Computed values

- CsK$_{2}$ScP$_{2}$O$_{8}$ in P$\bar{3}$m1, -2.4% strain applied along the [11$\bar{2}$0] axis: PBEsol (remark: without LO-TO splitting) top optical phonon 1139 cm⁻¹
- 6H-zinc sulfide in P6$_{3}$mc, under 4.5 GPa pressure: r²SCAN (remark: without LO-TO splitting) top optical phonon 364 cm⁻¹ [lab value: ZnS (F-43m) at ambient pressure: highest zone-centre phonon 278 cm⁻¹ (at 16 K, by Raman scattering)]
- stannite Cu2HgSnSe4 in I-42m: PBEsol (remark: without LO-TO splitting) top optical phonon 224 cm⁻¹
- Sn$_{2}$Ge$_{7}$Si$_{3}$ in P3m1, sheared by +1.5% between the [1$\bar{1}$00] and [11$\bar{2}$0] axes: SG4 (remark: without LO-TO splitting) top optical phonon 445 cm⁻¹